Q: What does r2SCAN+D3(BJ) give for HfIn2 (P4/mmm)?
A: The average DOS within approximately ±0.2 eV of the Fermi level is 0.626 states/eV per atom, the mean Fermi speed is 5.789 10⁵ m/s, the intraband plasma frequency ω_p (isotropic average) is 5.416 eV, the intraband plasma frequency ω_p (E ∥ ab) is 5.786 eV, the Drude plasma energy ħω_p along the c axis is 4.587 eV and the orientationally averaged ρλ figure of merit is 11.40 10⁻¹⁶ Ω m².

Task: estimate the SevenNet-l3i5 (machine-learned potential) result for Cu2Lu (Fd-3m, No. 227).
Answer: bulk modulus B 91 GPa

Task: estimate the DFT (r2SCAN) result for Ca2MnNi2 (C2/m).
Answer: magnetic moment per atom 0.00 μB/atom

Q: What does HSEsol give for W2AlCuO8 (C2/c, No. 15)?
A: The atomic volume is 10.3 Å³ per atom.

Q: What does DFT (PBEsol) give for Cd2Hg2SnS5 (Imm2, No. 44)?
A: The atomic volume is 26.5 Å³ per atom.

Task: estimate the SCAN result for VWSiGe3 (Amm2, No. 38).
Answer: average DOS within approximately ±0.2 eV of the Fermi level 0.344 states/eV per atom

Q: What does DFT (r2SCAN) give for eta-Mn3N2 (I4/mmm, No. 139) ((001)-plane biaxial strain: -1.5%) (remark: doubtful: two programs disagree under PBEsol)?
A: The length of lattice vector c is 12.12 Å and the strain perpendicular to the (001) plane is 0.539 %.
When unstrained Mn3N2 (I4/mmm) is measured, c = 12.104 Å (11 K, neutron powder diffraction).

Task: estimate the DFT (PBEsol) result for Y4Sr3O9 (R3, No. 146) (remark: doubtful).
Answer: hole eff. mass (directional harmonic avg.) 1.721 m0

Q: What does mTASK give for NaInGeF6 (P312)?
A: The calculated band gap is 6.15 eV.

Task: estimate the r2SCAN+rVV10 result for SnInNb6 (Pm-3, No. 200) (under uniaxial strain of +1% in the [001] direction).
Answer: average DOS within approximately ±0.2 eV of the Fermi level 1.396 states/eV per atom, E_strained − E_unstrained 0.302 meV per atom and uniaxial stress (tension positive) 0.930 GPa

Q: What does DFT (PBEsol) give for Pb2Te5 (C2/m, No. 12)?
A: The formation energy from the elements is -0.08 eV atom⁻¹.

Q: What does hybrid DFT (HSE06) give for SrZnSi (P63/mmc)?
A: The calculated band gap is 0.00 eV.